Calculated properties

CoGaAl (space group I4/mmm)
functional: r²SCAN
largest atomic magnetic moment: 0.60 μ_B
μ0M: 0.00 T
abs((N_↑ − N_↓)/(N_↑ + N_↓)) at EF: 0.00 %
magnetic energy difference ΔE = E_other − EFM (lowest-energy other order): -9 meV per magnetic atom

Co4Ge2Zr (space group #136)
functional: GGA-PBEsol
remark: the magnetic order is undecided
largest atomic magnetic moment: 0.47 μ_B
μ0M: 0.23 T
abs((N_↑ − N_↓)/(N_↑ + N_↓)) at EF: 10 %
magnetic energy difference ΔE = E_other − EFM (lowest-energy other order): 0.0 meV per magnetic atom

Ba3Nb2O12Re2 (space group #224)
functional: HSE
remark: the magnetic order is undecided
largest atomic magnetic moment: 1.34 μ_B
μ0M: 0.00 T
magnetic energy difference ΔE = E_other − EFM (lowest-energy other order): -158 meV per magnetic atom

Ge3MgMn4 (space group #194)
functional: r²SCAN
largest atomic magnetic moment: 3.64 μ_B
μ0M: 0.70 T
abs((N_↑ − N_↓)/(N_↑ + N_↓)) at EF: 27 %
magnetic energy difference ΔE = E_other − EFM (lowest-energy other order): -9 meV per magnetic atom

AgO5RuTa (space group #14)
functional: r²SCAN
largest atomic magnetic moment: 1.04 μ_B
magnetic energy difference ΔE = E_other − EFM (lowest-energy other order): -162.1 meV per magnetic atom

CoGeMn4 (space group #65)
functional: r²SCAN
largest atomic magnetic moment: 3.61 μ_B
μ0M: 0.00 T
abs((N_↑ − N_↓)/(N_↑ + N_↓)) at EF: 0.00 %
magnetic energy difference ΔE = E_other − EFM (lowest-energy other order): -109 meV per magnetic atom

La2N3Ni (space group #71)
functional: r²SCAN
largest atomic magnetic moment: 0.41 μ_B
μ0M: 0.13 T
abs((N_↑ − N_↓)/(N_↑ + N_↓)) at EF: 82 %
magnetic energy difference ΔE = E_other − EFM (lowest-energy other order): 11.1 meV per magnetic atom

NiSe2 (space group R-3m)
functional: r2SCAN+rVV10
remark: the magnetic order is undecided
largest atomic magnetic moment: 0.14 μ_B
μ0M: 0.03 T
abs((N_↑ − N_↓)/(N_↑ + N_↓)) at EF: 38 %
magnetic energy difference ΔE = E_other − EFM (lowest-energy other order): 0.9 meV per magnetic atom

MnS6WZn2 (space group #143)
functional: r2SCAN+rVV10
largest atomic magnetic moment: 2.81 μ_B
μ0M: 0.00 T
abs((N_↑ − N_↓)/(N_↑ + N_↓)) at EF: 0.00 %
magnetic energy difference ΔE = E_other − EFM (lowest-energy other order): -27 meV per magnetic atom

B3Cr2La2 (space group #166)
functional: r²SCAN
largest atomic magnetic moment: 2.98 μ_B
μ0M: 0.00 T
abs((N_↑ − N_↓)/(N_↑ + N_↓)) at EF: 0.00 %
magnetic energy difference ΔE = E_other − EFM (lowest-energy other order): -346 meV per magnetic atom

Ba2Fe3O8 (space group #5)
functional: r2SCAN+U
largest atomic magnetic moment: 3.70 μ_B
μ0M: 0.00 T
magnetic energy difference ΔE = E_other − EFM (lowest-energy other order): -283 meV per magnetic atom

Ni2Pt3 (space group Cmmm)
functional: r²SCAN
largest atomic magnetic moment: 1.02 μ_B
μ0M: 0.48 T
abs((N_↑ − N_↓)/(N_↑ + N_↓)) at EF: 60 %
magnetic energy difference ΔE = E_other − EFM (lowest-energy other order): 10 meV per magnetic atom

Y2Fe3RhGe4 (space group Ibam)
functional: r²SCAN
remark: the magnetic order is undecided
largest atomic magnetic moment: 2.70 μ_B
μ0M: 0.00 T
abs((N_↑ − N_↓)/(N_↑ + N_↓)) at EF: 0.00 %
magnetic energy difference ΔE = E_other − EFM (lowest-energy other order): -3 meV per magnetic atom

Cr2Ga3Si (space group #99)
functional: r²SCAN
largest atomic magnetic moment: 2.53 μ_B
μ0M: 0.00 T
abs((N_↑ − N_↓)/(N_↑ + N_↓)) at EF: 0.00 %
magnetic energy difference ΔE = E_other − EFM (lowest-energy other order): -23 meV per magnetic atom

ordered Mg0.5Zn0.5Mn (space group #156)
functional: r²SCAN
largest atomic magnetic moment: 4.13 μ_B
μ0M: 0.00 T
abs((N_↑ − N_↓)/(N_↑ + N_↓)) at EF: 0.00 %

ErNi2ScO5 (space group P21/c)
functional: r2SCAN+U
remark: 4f moments left out
largest atomic magnetic moment: 1.67 μ_B
μ0M: 0.00 T
magnetic energy difference ΔE = E_other − EFM (lowest-energy other order): -36 meV per magnetic atom

AlCr7O12 (space group P3)
functional: r2SCAN+U
largest atomic magnetic moment: 2.44 μ_B
μ0M: 0.00 T
magnetic energy difference ΔE = E_other − EFM (lowest-energy other order): -96 meV per magnetic atom

Co7FeGe8Li8 (space group #115)
functional: r²SCAN
remark: the magnetic order is undecided
largest atomic magnetic moment: 2.46 μ_B
μ0M: 0.08 T
abs((N_↑ − N_↓)/(N_↑ + N_↓)) at EF: 26 %
magnetic energy difference ΔE = E_other − EFM (lowest-energy other order): 0.0 meV per magnetic atom

AuFePd6 (space group #123)
functional: r²SCAN
largest atomic magnetic moment: 3.56 μ_B
μ0M: 0.52 T
abs((N_↑ − N_↓)/(N_↑ + N_↓)) at EF: 58 %
magnetic energy difference ΔE = E_other − EFM (lowest-energy other order): 25 meV per magnetic atom

Fe2NiO6Si (space group #12)
functional: r2SCAN+U
largest atomic magnetic moment: 3.97 μ_B
μ0M: 0.00 T
magnetic energy difference ΔE = E_other − EFM (lowest-energy other order): -110 meV per magnetic atom

LaO2 (space group #12)
functional: r²SCAN
remark: the magnetic order is undecided
largest atomic magnetic moment: 0.28 μ_B
μ0M: 0.08 T
magnetic energy difference ΔE = E_other − EFM (lowest-energy other order): 0.0 meV per magnetic atom

Nb6Mn6BeSi4B (space group P-62m)
functional: r²SCAN
largest atomic magnetic moment: 2.89 μ_B
μ0M: 0.00 T
abs((N_↑ − N_↓)/(N_↑ + N_↓)) at EF: 0.00 %
magnetic energy difference ΔE = E_other − EFM (lowest-energy other order): -14 meV per magnetic atom

Fe9Ga4Sc2Si2 (space group #166)
functional: r²SCAN
largest atomic magnetic moment: 2.50 μ_B
μ0M: 0.37 T
abs((N_↑ − N_↓)/(N_↑ + N_↓)) at EF: 15 %
magnetic energy difference ΔE = E_other − EFM (lowest-energy other order): -27 meV per magnetic atom

MoS6V2 (space group #194)
functional: r2SCAN+rVV10
remark: the magnetic order is undecided
largest atomic magnetic moment: 0.91 μ_B
μ0M: 0.00 T
abs((N_↑ − N_↓)/(N_↑ + N_↓)) at EF: 0.00 %
magnetic energy difference ΔE = E_other − EFM (lowest-energy other order): 0.0 meV per magnetic atom

O4Sr5 (space group #129)
functional: r²SCAN
remark: the magnetic order is undecided
largest atomic magnetic moment: 0.07 μ_B
μ0M: 0.01 T
abs((N_↑ − N_↓)/(N_↑ + N_↓)) at EF: 25 %

RuV2O6 (space group P42/mnm)
functional: r2SCAN+U
largest atomic magnetic moment: 1.07 μ_B
μ0M: 0.51 T
magnetic energy difference ΔE = E_other − EFM (lowest-energy other order): 4 meV per magnetic atom

HfMnZn2 (space group P63/mmc)
functional: r²SCAN
largest atomic magnetic moment: 4.10 μ_B
μ0M: 0.00 T
abs((N_↑ − N_↓)/(N_↑ + N_↓)) at EF: 0.00 %
magnetic energy difference ΔE = E_other − EFM (lowest-energy other order): -96 meV per magnetic atom

CoGa2Mn (space group #123)
functional: r²SCAN
largest atomic magnetic moment: 3.38 μ_B
μ0M: 0.00 T
abs((N_↑ − N_↓)/(N_↑ + N_↓)) at EF: 0.00 %
magnetic energy difference ΔE = E_other − EFM (lowest-energy other order): -119 meV per magnetic atom
expt.: CoGa2Mn (Fm-3m): saturation moment per atom 0.335 μB (5 K, magnetometry)

GaGeMn2 (space group #123)
functional: r²SCAN
largest atomic magnetic moment: 3.71 μ_B
μ0M: 0.00 T
abs((N_↑ − N_↓)/(N_↑ + N_↓)) at EF: 0.00 %
magnetic energy difference ΔE = E_other − EFM (lowest-energy other order): -133 meV per magnetic atom

Fe4Si2TiZn (space group #123)
functional: r²SCAN
remark: the magnetic order is undecided
largest atomic magnetic moment: 1.48 μ_B
μ0M: 0.14 T
abs((N_↑ − N_↓)/(N_↑ + N_↓)) at EF: 14 %
magnetic energy difference ΔE = E_other − EFM (lowest-energy other order): -19 meV per magnetic atom

Fe2O5Si (space group #141)
functional: r2SCAN+U
largest atomic magnetic moment: 4.02 μ_B
μ0M: 0.00 T
magnetic energy difference ΔE = E_other − EFM (lowest-energy other order): -79 meV per magnetic atom

FOV (space group #10)
functional: r2SCAN+U
largest atomic magnetic moment: 1.54 μ_B
μ0M: 0.00 T
magnetic energy difference ΔE = E_other − EFM (lowest-energy other order): -47 meV per magnetic atom